Computed values

At the HISS level, the (11-20) surface of Hf6InN in R-3 (12.6 Å film) shows a calculated energy band gap of 0.00 eV. At the r²SCAN level, Si(Ru) in RuB2 in Pmmn (site fraction 1/8) shows a lattice parameter along the a axis of 2.881 angstrom, a unit-cell parameter b of 4.631 angstrom, a c lattice constant of 4.000 angstrom, an average nearest-neighbor distance at the 8-coordinate dopant site of 2.148 angstrom and a change in cell volume per atom of -0.732 %. At the r2SCAN+SOC level, neutral Va(Cd) (site 2 of 4) in Cd2HgTe3 in Cm (vs. pure elements, 36 atoms/cell) (remark: doubtful: it includes the strain energy of another functional's geometry) shows a formation energy of 2.37 eV. According to HSE, neutral Mn(i) in Rb2Mn3Se4 in Ibam (36-atom supercell) (remark: not the ground state) has a calculated largest gap near EF of 1.344 eV, a calculated energy gap between occupied and unoccupied states of 0.141 eV, a total spin moment per cell of 63 Bohr magnetons and a largest atomic spin magnetic moment of 4.574 Bohr magnetons. At the GAM level, B(Si) in V2Si2O7 in C2/m (site fraction 1/6) shows a total spin moment per cell of 11 Bohr magnetons and a largest atomic spin magnetic moment of 1.910 Bohr magnetons. At the GGA-PBEsol level, neutral Va(Ba) in BaCaLa2Rh in P4/mmm (vs. pure elements, 30 atoms/cell) shows a formation energy of 1.06 eV. According to DFT-LDA, AgSbTe2 in Fd-3m has a calculated energy band gap of 0.00 eV. As measured, AgSbTe2 (alloy, Fm-3m) has a band gap of 0.3 eV (optical reflectance). At the SOGGA level, neutral Va(Ru) (4-fold site) in ZrRu6P4 in P-6m2 (33-atom supercell) shows a N(E) within ~0.4 eV of EF of 0.466 states/eV per atom. According to r2SCAN+D3(BJ)+SOC, the (110) surface of Ti3Zn2Ga in P4/mmm (7.9 Å film) (remark: doubtful: it includes the strain energy of another functional's geometry) has a surface energy γ of 2.16 J/m^2. At the HSE level, the (11-20) surface of MgZn2P2 in P-3m1 (5.9 Å film) shows an electron affinity χ of 4.00 eV. According to AM05, Lu substituting for Au in TiAu2 in I4/mmm (1 in 18) has a N(E) within ~0.4 eV of EF of 0.865 states/eV per atom, a spin polarization near EF of 20.52 %, a total spin moment per cell of 5.543 Bohr magnetons and a largest atomic spin magnetic moment of 0.688 Bohr magnetons. At the PET-OMat-S (machine-learned potential) level, Pd3Au3Ag3InSn5 in R3 shows a formation energy of -0.17 eV/atom. At the HSE level, the NaSr3Sb2H(1 0 0) surface in Immm (9.4 Å thick film) shows a calculated lowest direct band-gap energy E_dir of 0.595 eV. At the r²SCAN level, ordered MoAs0.75P0.25 in Pm shows a bulk modulus of 184 GPa. At the GGA-PBEsol level, Ta(Ti) in ZrTi2Pt9 in P4/mmm (site fraction 1/4) (remark: doubtful: the average over energy may be far from the value at the Fermi level itself, and can even change the other way) shows a N(E) within ~0.4 eV of EF of 0.781 states/eV per atom. At the r²SCAN level, neutral F(i) in SrMn2F6 in P-31m (27-atom supercell) shows a displacement d_max of the most displaced host atom of 1.418 angstrom. According to r²SCAN, the (110) surface of BeCd2O3 in Cmc21 (5.0 Å film) has a surface energy γ of 1.32 J/m^2. According to r2SCAN+rVV10, Sc4Cu4PO7 in P-3m1 (far configuration) has a calculated largest gap near EF of 1.218 eV and a calculated energy gap between occupied and unoccupied states of 0.000 eV. According to GGA-PBEsol, Si(Ge) in La2Ni4GeP3 in P-4m2 (site fraction 1/4) has a substitution energy of -0.35 eV. At the HSE level, the 2H-BaNiO3(11-20) surface (11.2 Å thick film) shows a calculated energy band gap of 2.87 eV. At the GGA-PBEsol level, La(Ca) in Ca2MgCu4Si3 in C222 (site fraction 1/6) shows a substitution energy of -0.74 eV. According to vdW-DF3-opt2, Al(Si) (site 3 of 6) in GeSi3C in R3m (site fraction 1/18) has a N(E) within ~0.4 eV of EF of 0.140 states/eV per atom. According to MGGAC, neutral As(Sb) in a sheet of SbAsO3 (30-atom supercell) (remark: doubtful) has an IP of 6.71 eV. According to GGA-PBEsol, a two-dimensional (2D) nanosheet of SnSe in P2_1/m (4 layers thick) (remark: doubtful: the cells may differ in a second way, such as a distortion that only some of them made, so their differences needn't come from the stated change) has an electron affinity χ of 3.74 eV. Measurements on SnSe (orthorhombic (GeS-type, Pnma)) find an electron affinity of 4.03 eV ((100) face, photoemission plus optical absorption).